Formula & Space group & System & Theory & Remark & Result & experimental value \\
\hline
nickel disilicide & I4/mmm & - & PW91 & doubtful: it includes the strain energy of another functional's geometry & energy relative to the fluorite phase 383.4 meV atom⁻¹ & - \\
LiInHf2O6 & R3 & +1% uniaxial strain along [0001] & PBEsol & - & ⟨ε$_⊥$⟩ -0.176 % & - \\
AuScO$_2$ & P6$_3$/mmc & (0001)-plane biaxial strain: +3%, cell clamped out of plane & PBEsol & doubtful & mean nearest-neighbour distance 2.076 Å; smallest first-neighbour distance of oxygen 2.053 Å & - \\
LiVO$_2$ & R$\bar{3}$m & - & PBEsol & without LO-TO splitting & top zone-centre optical mode 608 1/cm & - \\
Pb$_4$AlGa$_3$Si$_4$H$_4$ & P3m1 & - & PBEsol & - & softest optical mode frequency at q = 0 (negative if unstable) -33.02 1/cm & - \\
hexagonal germanium(IV) oxide & - & - & PBE & - & V/N 14.4 Å³ per atom & volume = 13.54 Å³/atom (298 K, diffraction) \\
beta-zirconium monosilicide & - & (010) in-plane biaxial strain of -2.25% & LDA & - & calculated band gap 0.00 eV & unstrained ZrSi (phase not stated): band gap = 0 eV (metallic, no gap) \\
zinc tin nitride & Cm & - & PET-OMAD-S (machine-learned potential) & - & V/N 13.5 Å³ per atom & - \\
K2PtH4 & I4/mmm & -2.4% uniaxial strain along [100] & PBEsol & without LO-TO splitting & top zone-centre optical mode 2061 1/cm & - \\
ScHO$_2$ & P2$_1$/m & - & r2SCAN+D3(BJ) & - & V/N 8.9 Å³ per atom & - \\
CdMn$_2$O$_3$ & C2/m & spin-paired calculation & LDA & - & calculated band gap 0.00 eV & - \\
rutile iridium(IV) oxide & - & - & PET-MAD-S 1.6 (machine-learned potential) & - & V/N 10.6 Å³ per atom & volume = 10.68 Å³/atom (diffraction) \\
skutterudite rhodium triantimonide & - & - & r2SCAN & - & ρ 7.710 g/cc; mean nearest-neighbour distance 2.627 Å; length of lattice vector a 9.309 Å; mean Rh-site bond distance (CN = 6) 2.627 Å & density = 7.96 g/cm³ (X-ray), a = 9.232 Å (skutterudite, 298 K) \\
Nb2O5 & Pmm2 & -0.8% biaxial strain in the (010) plane & PET-OMat-S (machine-learned potential) & - & V/N 12.9 Å³ per atom & unstrained Nb2O5 (C2/c): volume = 11.91 Å³/atom (diffraction) \\
Ir2PtCoSi4 & Pm & - & rSCAN & doubtful: it includes the strain energy of another functional's geometry & formation energy from the elements -0.65 eV atom⁻¹ & - \\
Cs$_3$P & Fm$\bar{3}$m & under an applied pressure of 2 GPa & SevenNet-l3i5 (machine-learned potential) & - & V/N 37.8 Å³ per atom & - \\
BaSbPO2 & P4/mmm & - & r2SCAN & - & bulk modulus K 93 GPa & - \\
Sn$_4$SSe$_2$Te & Pmm2 & (001) in-plane biaxial strain of -1% & LDA & - & strain energy per atom 1.921 meV atom⁻¹; average in-plane stress (tensile positive) -1.155 GPa & - \\
RhCo$_3$ & Cmc2$_1$ & - & PBE & - & net spin moment 1.45 μ_B/atom & - \\
ScInO$_3$ & R32 & uniaxial strain ε = +1.6% along [11$\bar{2}$0] & PBEsol & - & length of lattice vector a 5.404 Å; c-axis lattice parameter 14.40 Å; ρ 5.622 g/cc; mean nearest-neighbour distance 2.096 Å; smallest first-neighbour distance of oxygen 2.067 Å; longest O–X distance (X = first-shell neighbor) 2.288 Å & - \\
monoclinic CaCd$_{4}$Sb$_{4}$Ti & #10 & - & PBEsol & - & V/N 25.9 Å³ per atom & - \\
GaAl2N3 & P3m1 & P3m1 order with 33% unlike pairs & LDA & - & configurational energy relative to the ordered P3m1 structure containing 17% unlike pairs 1.023 meV atom⁻¹ & - \\
SnGe & P63mc & +1.6% uniaxial strain along [11-20] & PBEsol & - & calculated band gap 0.00 eV & - \\
Fe$_3$Au$_3$O$_8$ & R32 & - & PBEsol & - & net spin moment 0.58 μ_B/atom & - \\
In$_4$V$_2$O$_7$ & P$\bar{3}$m1 & - & PBE & - & bulk modulus K 32 GPa & - \\
Na$_2$CoCrO$_4$ & C2/c & - & PBE+U & - & V/N 10.2 Å³ per atom & - \\
Ba$_2$TiSnO$_6$ & P4/mmm & (001)-plane biaxial strain: +1%, cell clamped out of plane & LDA & - & strain energy per atom 3.345 meV atom⁻¹; average in-plane stress (tensile positive) 3.996 GPa & - \\
Si3CGe2 & P3m1 & - & PBE & - & density of states within about 0.2 eV of the Fermi energy 0.126 states/eV per atom & - \\
hafnium(IV) silicate & Cmmm & strained +3% in shear between [010] and [100] & PBEsol & - & mean nearest-neighbour distance 1.848 Å; smallest first-neighbour distance of silicon 1.769 Å; longest Si–X distance (X = first-shell neighbor) 1.877 Å & - \\
YSc$_2$AlN$_4$ & C2 & (100) in-plane biaxial strain of -0.75% & PBEsol & - & calculated band gap 0.20 eV & - \\
Y$_3$GeN$_3$O$_2$ & Fmm2 & (001) in-plane biaxial strain of +1.5% & PBEsol & - & reciprocal of the direction-averaged inverse hole effective mass 0.969 m0; strain energy per atom 5.288 meV atom⁻¹; average in-plane stress (tensile positive) 4.658 GPa & - \\
MgSnCSe & R3m & - & LDA & - & V/N 21.5 Å³ per atom & - \\